DFT results

[r²SCAN] Mn3Fe3Si2 (R3m, #160): mean atomic volume = 11.9 Å3/atom
[Boltzmann equation in PET-MAD, on a structure that the potential relaxed and DFT didn't] YScNi2Sb2 (P-4m2), temperature: 300: average κL at 300 K (MLIP, BTE) = 7.01 W/m·K, MLIP-BTE lattice thermal conductivity κL in the best-conducting direction at 300 K = 7.38 W/m·K, lattice contribution to the thermal conductivity at 300 K, minimized over direction (Boltzmann equation, ML interatomic potential) = 6.28 W/m·K, lattice thermal conductivity anisotropy ratio κ_max/κ_min at 300 K (BTE, machine-learned potential) = 1.18, isotopically pure mean κL at 300 K (MLIP, BTE) = 7.17 W/m·K, mean frequency-normalised phonon linewidth at 300 K from MLIP-based Boltzmann transport = 0.73 %
[PBEsol] TaAlB4 (P6/mmm, #191): theoretical density = 7.92 g/cm3, E_hull (compound itself excluded from the hull) = 31 meV per atom, electronic DOS g(EF) = 0.13 per eV per atom
[r²SCAN] LiBe2AlGe4S8Cl8 (P1, #1): compression modulus = 16 GPa
[Boltzmann equation in r²SCAN+rVV10] Sr2HgAs2 (Cmc21, #36): r2SCAN BTE coherent share of κ_lat at 300 K = 10.95 %, lattice thermal conductivity anisotropy ratio κ_max/κ_min at 300 K (BTE, r2SCAN) = 1.89, smallest principal value of the lattice thermal conductivity tensor at 300 K from the Boltzmann transport equation with r²SCAN = 0.82 W/m·K, r2SCAN Boltzmann-equation mean phonon linewidth relative to frequency at 300 K = 2.75 %, mean κ_lat at T = 300 K obtained by solving the phonon Boltzmann equation with r2SCAN force constants = 1.17 W/m·K
[r²SCAN] ScTh4O4S5 (I4/mmm, #139): minimum principal-axis plasma energy ħω_p,min = 0.66 eV, ωp,mid/ωp,max (principal values) = 1, flat-surface solar absorptance = 78 %, −ε1/ε2 at 1064 nm = 0.00, reflectivity at 1064 nm = 7 %, reflectance contrast between polarisations at 1064 nm = 11 points
[r²SCAN] Sc6CrS8 (I4/mmm, #139): hyperbolic window width ΔE = 0.00 eV, CIE 1976 a,b chroma = 30, CIE L* = 41, a* value = 30, CIE 1976 colour parameter b* = -5, minimum principal-axis plasma energy ħω_p,min = 4.45 eV
[r²SCAN] lithium bromide (P63/mmc, #194): mean atomic volume = 20.5 Å3/atom [experimental value: LiBr (Fm-3m): volume 20.81 Å³/atom (diffraction)]
[r²SCAN+rVV10] Cs2Sn2Te5 (110) surface (C2/c, #15): specific surface energy = 0.20 J/m2
[Boltzmann equation in r²SCAN] cubic perovskite strontium metasilicate: r2SCAN BTE coherent share of κ_lat at 300 K = 3.07 %, lattice thermal conductivity anisotropy ratio κ_max/κ_min at 300 K (BTE, r2SCAN) = 1.00, smallest principal value of the lattice thermal conductivity tensor at 300 K from the Boltzmann transport equation with r²SCAN = 17.06 W/m·K, average frequency-normalised phonon broadening at 300 K at the r2SCAN level = 2.0 %, isotropic average of the lattice thermal conductivity at 300 K at the r2SCAN level = 17.06 W/m·K
[r²SCAN+U] V2Mo3O14 (P2/c, #13): shear modulus μ = 34 GPa, Young modulus = 86 GPa
[r²SCAN] Cs3Hf3Ge3TaO16 (21-31) surface (R3m, #160): specific surface energy = 0.83 J/m2